First-principles data

| formula | symmetry | case | functional | formation enthalpy [eV atom⁻¹] | observed |
|---|---|---|---|---|---|
| Be5Pt | F-43m, No. 216 | - | DFT (r2SCAN) | -0.48 | - |
| LaMgGa4 | P6/mmm | - | r2SCAN+rVV10 | -0.50 | - |
| Ag5Cd3 | Cmmm, No. 65 | - | r2SCAN+rVV10 | -0.07 | - |
| AlGa10ZnZr4 | Pmm2, No. 25 | - | r2SCAN+rVV10 | -0.53 | - |
| trizinc dinitride (Zn3N2) | Ia-3, No. 206 | no spin | DFT (r2SCAN) | -0.03 | Zn3N2 (Ia-3): formation enthalpy -5.4 kcal/mol (298.15 K) |
| Al47MgSc16 | I4/mmm, No. 139 | - | DFT (r2SCAN) | -0.47 | - |
| BiSc6Te5 | C2/m, No. 12 | - | r2SCAN+rVV10 | -1.22 | - |
| C3Ga2Ta5 | R-3m, No. 166 | - | DFT (r2SCAN) | -0.61 | - |
| LaB3O6 | C2/c | - | hybrid DFT (HSE06) | -2.89 | - |
| Ag8Al8Cd15S32Sr | I-4, No. 82 | - | r2SCANh | -0.94 | - |
| L12 hafnium trialuminide | - | - | DFT (r2SCAN) | -0.41 | HfAl3 (I4/mmm): formation enthalpy -148 kJ/mol (powder, 300 K, high-temperature direct drop calorimetry) |
| samarium tribromide (SmBr3) | Cmcm, No. 63 | - | r2SCAN+rVV10 | -2.17 | formation enthalpy -857 kJ/mol |
| zinc diphosphide (ZnP2) | Imm2, No. 44 | - | DFT (r2SCAN) | -0.22 | ZnP2 (phase not stated): formation enthalpy -101.7 kJ/mol (298 K, relative to white phosphorus) |
| GeScZn2 | P4/mmm, No. 123 | - | DFT (r2SCAN) | -0.44 | - |
| YZr5N6 | C2/m | - | DFT (r2SCAN) | -1.94 | - |
| O5TiW | C2/c, No. 15 | - | hybrid DFT (HSE06) | -2.49 | - |
| Br3NaSr | R-3, No. 148 | - | DFT (r2SCAN) | -2.15 | - |
| InSeY2 | Cmcm, No. 63 | - | r2SCAN+rVV10 | -1.35 | - |
| Bi2O2PbSr7 | I4/mmm, No. 139 | - | r2SCAN+rVV10 | -1.72 | - |
| fergusonite yttrium orthoniobate | - | - | r2SCAN+rVV10 | -3.52 | - |
| SeTeTi | P21/m, No. 11 | - | r2SCAN+rVV10 | -1.06 | - |
| silicon(IV) selenide (SiSe2) | P21/c, No. 14 | - | r2SCAN+rVV10 | -0.50 | SiSe2 (Ibam): formation enthalpy -180 kJ/mol (298 K, thermochemical tables) |
| Li6UPd12 | R-3 | - | DFT (r2SCAN) | -0.41 | - |
| Nb3Nd2Si4 | P21/c, No. 14 | - | DFT (r2SCAN) | -0.78 | - |
| Cu2HgO4 | P-1 | - | r2SCAN+rVV10 | -0.52 | - |
| InSb3Se6 | P21/m, No. 11 | - | r2SCAN+rVV10 | -0.38 | - |
| Ga2Ir3Y | P6/mmm, No. 191 | - | DFT (r2SCAN) | -0.71 | - |
| CoOPY | P4/nmm, No. 129 | - | DFT (r2SCAN) | -2.12 | - |
| LaPt5Ge2 | I4/mmm | - | DFT (r2SCAN) | -0.52 | - |
| strontium orthogermanate (Sr2GeO4) | Pna21, No. 33 | - | DFT (r2SCAN) | -2.75 | - |
| As3Ga5Te3 | Pc, No. 7 | - | r2SCAN+rVV10 | -0.40 | - |
| Al2Mg3 | P4132, No. 213 | - | DFT (r2SCAN) | -0.02 | - |